Calculated properties

| Crystal | Space group | Case | Method | Result | measured |
|---|---|---|---|---|---|
| RbCrI<sub>3</sub> | P-1 | - | r2SCAN+U+rVV10 | E<sub>f</sub> -1.00 eV atom⁻¹ | - |
| TiMoB<sub>4</sub> | P6/mmm | compare: mixture | DFT-LDA | volume in the local-density approximation 8.28 Å^3/atom; formation energy in the local density approximation -0.760 eV atom⁻¹ | - |
| NaFeO<sub>2</sub> (sodium ferrite) | Fd-3m | - | r2SCAN+U | density 4.40 g cm⁻³ | NaFeO2 (phase not stated): density = 4.05 g/cm³ |
| Sr<sub>2</sub>InTaO<sub>6</sub> | P2<sub>1</sub>/c | gap: HSE06 | the Bethe-Salpeter equation (on r2SCAN's bands, from HSE06's gap) | first bright exciton energy (based on the HSE06 gap) 5.15 eV | - |
| Co2BeSi | Fm-3m | - | r2SCAN meta-GGA | largest local moment 0.39 μB; J<sub>s</sub> 0.00 T; magnitude of the spin polarization at the Fermi level 0.0 %; energy advantage of parallel spin alignment over the best alternative arrangement -10 meV per magnetic atom | - |
| Ba<sub>4</sub>Zr<sub>3</sub>TiO<sub>12</sub> | P4/mmm | - | HSE06 hybrid DFT | mean atomic volume 14.2 Å^3/atom | - |
| LuMoO<sub>4</sub>(OH) | P-1 | - | r2SCAN meta-GGA | mean atomic volume 11.8 Å^3/atom | - |
| K<sub>2</sub>Pt<sub>4</sub>Ge<sub>2</sub>F | R-3m | - | r2SCAN meta-GGA | E<sub>f</sub> -0.98 eV atom⁻¹ | - |
| Zr<sub>5</sub>BeAs<sub>3</sub> | P6<sub>3</sub>/mcm | - | a learned potential, which relaxed it where DFT didn't | MLIP-relaxed volume 17.49 Å^3/atom; ML-potential formation energy at its own relaxed geometry -0.996 eV atom⁻¹; energy above the hull after geometry optimization with a machine-learning force field alone 62 meV per atom | - |
| MgMnCl4 | P2/m | - | r2SCAN+rVV10 | density 2.74 g cm⁻³; E<sub>hull</sub> (compound itself excluded from the hull) 1 meV per atom; cohesive energy 3.70 eV atom⁻¹ | - |
| HgZnTe2 | P-4m2 | - | r2SCAN meta-GGA | E<sub>f</sub> -0.37 eV atom⁻¹ | - |
| Cs<sub>2</sub>YInCl<sub>6</sub> | Fm-3m | - | r2SCAN+rVV10 | density 3.23 g cm⁻³; E<sub>hull</sub> (compound itself excluded from the hull) 50 meV per atom; cohesive energy 3.89 eV atom⁻¹ | - |
| Li<sub>2</sub>Ca<sub>3</sub>V<sub>2</sub>F<sub>12</sub> | C2/m | - | r2SCAN+U | largest local moment 2.24 μB; J<sub>s</sub> 0.00 T; energy advantage of parallel spin alignment over the best alternative arrangement -75 meV per magnetic atom | - |
| Ce<sub>2</sub>O<sub>2</sub>(CN<sub>2</sub>) | P-3m1 | - | the free ion's multiplets | effective magnetic moment of the free f ion at 300 K 2.6 μB | - |
| Ca<sub>2</sub>Zr<sub>3</sub>O<sub>8</sub> | P2<sub>1</sub> | - | r2SCAN meta-GGA | E<sub>f</sub> -3.59 eV atom⁻¹ | - |
| (H<sub>3</sub>O)Cl<sub>3</sub> | R3m | - | r2SCAN+rVV10 | E<sub>f</sub> -0.70 eV atom⁻¹ | - |
| Rb<sub>2</sub>ScSbSe<sub>4</sub> | P2/m | - | r2SCAN+rVV10 | computed band gap volume deformation potential -0.39 eV; pressure derivative of the band gap 9.1 meV per GPa; computed direct-gap volume deformation potential a<sub>V</sub> -0.73 eV | - |
| BaTa<sub>2</sub>O<sub>6</sub> (barium metatantalate) | Fm-3m | - | r2SCAN meta-GGA | computed band gap 2.49 eV | BaTa2O6 (orthorhombic): band gap = 4.1 eV |
| FeTe<sub>3</sub>I<sub>2</sub> | Cmcm | - | r2SCAN meta-GGA | computed band gap 0.15 eV | - |
| Nd<sub>2</sub>AlO<sub>3</sub>N | I4mm | - | r2SCAN meta-GGA | density 7.27 g cm⁻³; E<sub>hull</sub> (compound itself excluded from the hull) 23 meV per atom | density = 7.05 g/cm³ (tetragonal, experimental, not X-ray) |
| TiV<sub>2</sub>O<sub>7</sub> | P6<sub>3</sub>/mmc | - | r2SCAN meta-GGA | mean atomic volume 18.0 Å^3/atom | - |
| RbTlPbO<sub>2</sub> | C2/m | - | r2SCAN+rVV10 | mean atomic volume 21.7 Å^3/atom | - |
| KSiBO<sub>4</sub> | P-6 | - | HSE06 hybrid DFT | mean atomic volume 11.7 Å^3/atom | - |
| K2HfSe3 | Cmc21 | - | DFT (PBE) | E<sub>f</sub> -1.35 eV atom⁻¹ | - |
| 3C-SiC | F-43m | - | diffusion Monte Carlo on cohesion (with LDA's fixed nodes, against r2SCAN) | diffusion Monte Carlo correction to the cohesive energy 0.04 eV atom⁻¹ | - |
| Ba2Sr2Cu3FeO8 | P-4m2 | - | HSE06 hybrid DFT | computed E<sub>g</sub> (direct) 2.88 eV | - |
| CaBe2Ge2-type YIr<sub>2</sub>Si<sub>2</sub> | - | compare: structure | DFT-LDA | computed LDA band gap 0.00 eV | band gap = 0 eV (a metal, no gap) |
| CeNi<sub>2</sub>B<sub>2</sub> | I4/mmm | - | r2SCAN meta-GGA | net magnetization 0.21 μ_B/atom | - |
| rock-salt BaO | Fm-3m | - | DFT (PBE) | net magnetization 0.00 μ_B/atom | - |
| Cs2OsBrClF4 | Fmm2 | - | r2SCAN+rVV10 | density 5.22 g cm⁻³; E<sub>hull</sub> (compound itself excluded from the hull) 20 meV per atom; cohesive energy 3.98 eV atom⁻¹ | - |
| LuF<sub>3</sub> (lutetium fluoride) | Pnma | - | r2SCAN+D4 | net magnetization 0.00 μ_B/atom | - |
| CdAlIrS<sub>4</sub> | Imma | - | DFT (PBE) | E<sub>f</sub> -0.74 eV atom⁻¹ | - |